We ran DFT-PBE on olivine Mg₂SiO₄ and found that its atomic volume is 10.7 Å3/atom. In the lab, it shows a volume of 10.34 Å³/atom (296 K, diffraction).